{"compound": "Na2MgZrSeS3", "space_group": "C2/m", "system": "C2/m order with 50% unlike pairs", "method": "PET-OMAD-S (machine-learned potential)", "Voigt–Reuss–Hill shear modulus [GPa]": 29.72, "aggregate Young's modulus Y (VRH) [GPa]": 74.24, "maximum zone-centre vibrational frequency of the computational cell [cm-1]": 312.8, "configurational energy (Pm ordering taken as zero) [meV atom⁻¹]": -5.805, "Poisson's ratio νH in the Hill approximation": 0.249, "aggregate compressional wave velocity VP [km/s]": 5.110}
{"compound": "orthorhombic K2Au2TiTe4", "space_group": "No. 21", "method": "r²SCAN", "formation energy [eV atom⁻¹]": -0.73}
{"compound": "cubic Ir7Sn", "space_group": "No. 225", "method": "RPA@r2SCAN", "formation energy [eV atom⁻¹]": -0.03}
{"compound": "CuInTe2", "space_group": "I-42d", "system": "-0.75% uniaxial strain along [001]", "method": "r2SCAN0", "computed VBM–CBM gap [eV]": 1.86, "experimental value": "unstrained CuInTe2 (I-42d): band gap = 1.06 eV"}
{"compound": "antiperovskite Ba3SnO", "system": "-3% biaxial strain parallel to (001)", "method": "WC", "elastic strain energy [meV atom⁻¹]": 18.28, "mean in-plane stress σ∥ (positive = tensile) [GPa]": -3.326}
{"compound": "FeSi2", "space_group": "Fm-3m", "system": "+0.5% biaxial strain in the (111) plane", "method": "LDA", "computed VBM–CBM gap [eV]": 0.00, "experimental value": "unstrained FeSi2 (beta (orthorhombic), Cmce): band gap = 0.81 eV (single crystal, 4 K, optical transmission)"}
{"compound": "hexagonal NiWP2", "space_group": "No. 194", "method": "HSE06", "average volume per atom [A^3/atom]": 13.2}
{"compound": "chalcopyrite copper gallium telluride", "method": "PBE0", "computed VBM–CBM gap [eV]": 1.91, "experimental value": "band gap = 1.24 eV (300 K, p-type)"}
{"compound": "orthorhombic In3Al2Sb2As3", "space_group": "No. 44", "method": "r²SCAN", "density [g/cm³]": 5.031, "average nearest-neighbour interatomic distance [Å]": 2.624, "lattice parameter a [Å]": 4.318, "unit cell dimension b [Å]": 4.336, "lattice parameter c [Å]": 30.55, "mean Sb-site bond distance (CN = 4) [Å]": 2.749}
{"compound": "monoclinic CaMnF6", "space_group": "No. 12", "method": "PET-OMat-S+D3(BJ) (machine-learned potential)", "remark": "without LO-TO splitting", "ω_max(Γ) [cm-1]": 600}
{"compound": "trigonal VNb2S3Se3", "space_group": "No. 156", "method": "r2SCAN+rVV10", "remark": "doubtful: it includes the strain energy of another functional's geometry", "formation energy [eV atom⁻¹]": -1.03}
{"compound": "Co4Ga3Ge", "space_group": "P4/mmm", "system": "at 10 GPa", "method": "HSE06", "density of electronic states g(E) within roughly 0.2 eV on either side of the Fermi level [states/eV per atom]": 0.266, "spin polarization near EF [%]": -1.45, "largest atomic spin magnetic moment [μB]": 0.954}
{"compound": "tetragonal TaRuCo2", "space_group": "No. 123", "system": "-1.2% axial strain in the [100] direction", "method": "PBEsol", "density of electronic states g(E) within roughly 0.2 eV on either side of the Fermi level [states/eV per atom]": 1.010, "mean Fermi velocity ⟨vF⟩ [10⁵ m/s]": 3.263, "elastic strain energy [meV atom⁻¹]": 1.242, "uniaxial normal stress (compression negative) [GPa]": -2.650}
{"compound": "BeMgO2", "space_group": "I-42d", "method": "r²SCAN", "electron effective mass m* [mₑ]": 0.42}
{"compound": "cubic Ti3GaC", "space_group": "No. 221", "system": "-3% biaxial strain parallel to (001)", "method": "HSEsol+SOC", "average volume per atom [A^3/atom]": 13.1}
{"compound": "tetragonal Ba4Bi2S", "space_group": "No. 139", "method": "r²SCAN", "average volume per atom [A^3/atom]": 45.0}
{"compound": "hexagonal tin ditelluride (SnTe2)", "space_group": "No. 186", "method": "rev-vdW-DF2", "density of electronic states g(E) within roughly 0.2 eV on either side of the Fermi level [states/eV per atom]": 0.534}
{"compound": "rhombohedral CuLi2InF6", "space_group": "No. 146", "method": "SevenNet-0 (machine-learned potential)", "Voigt–Reuss–Hill shear modulus [GPa]": 13.54, "aggregate Young's modulus Y (VRH) [GPa]": 37.04, "elastic tensor component C11 [GPa]": 81.34, "elastic tensor component C12 [GPa]": 44.69, "elastic tensor component C13 [GPa]": 28.19, "elastic tensor component C33 [GPa]": 65.08}
{"compound": "trigonal ordered Ga0.875Al0.125Te", "space_group": "No. 156", "method": "r2SCAN+D3(BJ)", "formation energy [eV atom⁻¹]": -0.42}
{"compound": "rhombohedral CoPdSi4", "space_group": "No. 166", "method": "PET-OMat-S (machine-learned potential)", "formation energy [eV atom⁻¹]": -0.34}
{"compound": "trigonal LaHfSbO6", "space_group": "No. 149", "system": "-0.5% biaxial strain parallel to (11-20)", "method": "HSE06", "average volume per atom [A^3/atom]": 14.2}
{"compound": "carbon dioxide phase I", "system": "+3% axial strain in the [110] direction", "method": "r2SCAN+rVV10", "electron effective mass m* [mₑ]": 0.71}
{"compound": "monoclinic PtGe3SSe3", "space_group": "No. 8", "method": "PET-OMat-S (machine-learned potential)", "Voigt–Reuss–Hill shear modulus [GPa]": 11.91, "aggregate Young's modulus Y (VRH) [GPa]": 27.78, "Poisson's ratio νH in the Hill approximation": 0.166, "aggregate compressional wave velocity VP [km/s]": 2.281, "transverse wave speed cT in a polycrystalline solid [km/s]": 1.444, "θD from elastic constants [K]": 162.2}
{"compound": "triclinic ordered Ir2Te1.25S1.75", "space_group": "No. 1", "method": "PBEsol", "average volume per atom [A^3/atom]": 18.4}